* Pb2ZnMoO6 (space group R3m): r2SCAN density 8.50 g/cm³, energy above competing phases 89 meV/atom, cohesive energy 4.65 eV/atom
* RbPt3Bi2 (space group I4/mmm): r2SCAN+rVV10 net magnetic moment 0.00 μB per atom
* FrHBr2 (space group C2/m): DD-r2SCANH with spin-orbit coupling calculated band gap 6.69 eV
* Li4Ni3Ti2O9 (space group C2/m): derived from harmonic phonons (r2SCAN+U, with PBEsol+U's Born charges) harmonic heat capacity per volume at 298 K by r2SCAN+U 3.59 MJ/(m³·K)
* BiSb3O6 (space group P1): DD-RSH-CAM with spin-orbit coupling calculated excess of the least direct gap over the band gap by DD-RSH-CAM 0.10 eV
* sulvanite Cu3VS4 (space group P-43m): r2SCAN+rVV10 volume 19.0 Å³ per atom [experiment: volume = 19.59 Å³/atom (diffraction)]
* N3O5F (space group P1): the Bethe-Salpeter equation (on r2SCAN's bands) binding energy of the lowest singlet exciton by the Bethe-Salpeter equation 3.830 eV, height of the first bright exciton above the lowest singlet 2123 meV, total oscillator strength of the first bright exciton 0.13 per nm³, best-polarised oscillator strength of the first bright exciton 0.4 per nm³, splitting between the lowest singlet and triplet excitons 878.1 meV
* ThBeGe (space group P63/mmc): r2SCAN+rVV10 formation energy -0.72 eV per atom